PBE+D3 run on In4SSe3 in P3m1, uniaxial strain ∥ [1-100]: -0.5% finished: calculated lowest direct bandgap = 0.417 eV
DFT (LDA) run on Al3As2Sb in P3m1 finished: conduction-band effective mass = 0.09 m₀
DFT-PBE run on stannite Ag2S4SiZn finished: cell volume per atom = 21.3 A^3/atom
optB88-vdW run on rocksalt MgS in Fm-3m, strained +1.8% in shear between [001] and [110] (remark: doubtful) finished: conduction-band effective mass = 0.35 m₀
SevenNet-l3i5 (machine-learned potential) run on KNaO6Ta2 in P4/mmm finished: elastic constant C44 = 73.41 GPa
HSE03 run on GaInTe2, nanosheet (remark: doubtful) finished: valence band maximum below the vacuum level = 5.63 eV
MACE-MPA-0+D3(BJ) (machine-learned potential) run on zincblende HgTe (remark: without LO-TO splitting) finished: highest phonon wavenumber at q = 0 (without LO–TO splitting) = 106 cm^-1; vs measured: HgTe (zinc blende, F-43m): highest zone-centre phonon = 116 cm⁻¹ (film, 1.5 K, resonant Raman scattering)
DFT-PBE run on CaO2RuTe in P4/mmm finished: density of states within about 0.2 eV of the Fermi energy = 0.669 states/eV per atom
PBE+rVV10L run on La2MgO4 in I4/mmm finished: hole effective mass (harmonic mean over directions) = 1.880 m₀
SCAN run on Al2GaInP4 in Cm finished: calculated band gap = 1.78 eV
DFT-PBE run on GeSi7 in P-43m, (001) in-plane biaxial strain of -1.2% finished: cell volume per atom = 20.6 A^3/atom
DFT-PBEsol run on Ge2N4Si in Cc, (001) in-plane biaxial strain of -2.4% finished: cell volume per atom = 10.3 A^3/atom
DFT (r2SCAN) run on GeNi4Si3 in Pm, strained +2.25% in shear between [100] and [001] finished: density of states within about 0.2 eV of the Fermi energy = 0.283 states/eV per atom
hybrid DFT (HSE06) run on O2Sn in C2221 finished: calculated lowest direct bandgap = 3.905 eV; vs measured: O2Sn (tetragonal, P42/mnm): band gap = 3.6 eV
DFT-PBE run on trigonal BaSi2, strained +3% in shear between [11-20] and [0001] finished: ⟨dNN⟩ = 2.713 Å, shortest Ba–neighbor distance in the first coordination shell = 3.265 Å, d_max from Ba to its first coordination shell = 3.356 Å
HSE06@PBE run on Ga6Te3SeS2, sheet (remark: doubtful) finished: conduction band minimum below the vacuum level = 3.57 eV